Simulation summary

- orthorhombic Co$_7$Fe [No. 47]: r²SCAN net moment 1.92 μB/atom
- hexagonal NiMn$_4$C$_2$As [No. 187]: mBEEF net moment 1.23 μB/atom
- orthorhombic SnW$_3$Mn$_2$ [No. 65]: r²SCAN net moment 1.12 μB/atom
- rhombohedral NiBaSe$_2$O$_8$ [No. 148]: BLYP net moment 0.17 μB/atom
- orthorhombic InNiCoSb [No. 51], +3% (100) biaxial strain: LDA net moment 0.16 μB/atom
- tetragonal Ni$_{12}$Pd$_3$Mn [No. 123]: r2SCAN+rVV10 net moment 0.85 μB/atom
- tetragonal Ni$_3$Co$_3$IrMo [No. 115]: PBEsol (remark: doubtful) net moment 0.43 μB/atom
- rhombohedral Cr$_6$Fe$_7$ [No. 166], at the lattice parameters of Fe$_7$Mo$_6$: r²SCAN (remark: doubtful) net moment 0.76 μB/atom
- orthorhombic CuK$_2$C$_2$O$_6$ [No. 43], at a pressure of 9 GPa: r2SCAN+D3(BJ) net moment 0.09 μB/atom
- FeCo2Sn [P4/mmm]: r²SCAN net moment 1.48 μB/atom; vs measured: FeCo2Sn (Fm-3m): saturation moment per atom = 1.295 μB (film, 5 K, magnetometry)
- trigonal OsMoKO$_6$ [No. 149]: PBEsol net moment 0.15 μB/atom
- NiCr2SnO6 [R3]: HSE06 net moment 0.40 μB/atom
- cubic FeRuBa$_2$O$_6$ [No. 225], [111] axis strained by +1.5%, remaining dimensions unchanged: HSE06 net moment 0.80 μB/atom
- tetragonal TaFeSr$_2$O$_6$ [No. 123]: r2SCAN+SOC (remark: doubtful: the k-mesh, or the interpolation on it, may be too coarse) net moment 0.47 μB/atom
- trigonal CoIrRu$_4$ [No. 156], -0.8% strain applied along the [11$\bar{2}$0] axis: LDA net moment 0.18 μB/atom
- C10H10FeN4O10 [P-1], at 4.5 GPa: rVV10 net moment 0.11 μB/atom